Calculated properties

| formula | space group | system | theory | remark | result | experiment |
|---|---|---|---|---|---|---|
| SnPb₃Se₄ | Pm-3m, no. 221 | - | r2SCAN | - | calculated energy band gap 0.00 eV | - |
| VReSe₂S₂ | - | nanosheet, -1% in-plane uniaxial strain perpendicular to the shortest lattice vector | PW91 | - | calculated min. direct gap 1.229 eV | - |
| GeS | - | nanosheet | PBE | - | electron affinity 3.35 eV | - |
| CrB-type YSi | Cmcm | +2.4% biaxial strain in the (100) plane | RPBE | - | average DOS within approximately ±0.2 eV of the Fermi level 0.584 states/eV per atom; Fermi velocity averaged over the Fermi surface 4.083 10⁵ m/s; strain energy 12.69 meV per atom; mean in-plane stress σ_∥ (positive = tensile) 3.703 GPa | - |
| MgTe | P6₃mc, no. 186 | - | PBE0 | - | calculated min. direct gap 3.944 eV | MgTe (F-43m): band gap 3.6 eV |
| PtHf₄C₄Sn | P3m1, no. 156 | - | AM05 | doubtful: it includes the strain energy of another functional's geometry | E_form -0.12 eV atom⁻¹ | - |
| BaCa3O4 | C2/m | -2.25% biaxial strain in the (010) plane | PET-OMat-S (machine-learned potential) | - | average volume per atom 15.7 A^3/atom | - |
| CoNi3Al4 | Im-3m | +0.5% biaxial strain in the (001) plane | PBEsol | - | calculated energy band gap 0.00 eV | - |
| 2H-SiC | P63mc | +0.75% shear strain between [1-100] and [0001] | CHGNet 0.3.0 (machine-learned potential) | - | strain energy 0.081 meV per atom; shearing stress 0.333 GPa | - |
| ZrTi5N6 | C2/m | -1.2% uniaxial strain along [100] | PET-OMat-S (machine-learned potential) | - | strain energy 1.557 meV per atom; σ (uniaxial, tension positive) -4.133 GPa | - |
| CdZnTe2 | Pmc21 | - | PBE | - | compression modulus 39 GPa | - |
| ZnSe | P6₃/mmc, no. 194 | - | PBE+D3(BJ) | - | average volume per atom 18.6 A^3/atom | ZnSe (F-43m): volume 22.55 Å³/atom (diffraction) |
| CsSrCl₃ | Cmcm, no. 63 | - | PBEsol | - | unit cell dimension a 4.301 angstrom; cell parameter along the b axis 14.26 angstrom; c 10.77 angstrom; ρ 3.285 g/cm3; mean nearest-neighbour (NN) spacing 2.970 angstrom; shortest Cl–X distance (X in the first shell) 2.834 angstrom | - |
| MnFeCo₃Ni₃ | P-4m2, no. 115 | - | SevenNet-l3i5 (machine-learned potential) | - | C44 134.7 GPa; Poisson's ratio (Voigt–Reuss–Hill average) 0.307; aggregate compressional wave velocity V_P 5.974 km/s; v_t (polycrystal) 3.154 km/s; Θ_D (elastic) 472.0 K | - |
| Al2PAs | P-4m2 | - | GFN1-xTB (tight binding) | - | average volume per atom 21.5 A^3/atom | - |
| W₃MoO₁₂ | P4, no. 75 | biaxial ε_∥ = -2.4%, (100) plane | PBEsol | - | calculated energy band gap 0.71 eV | - |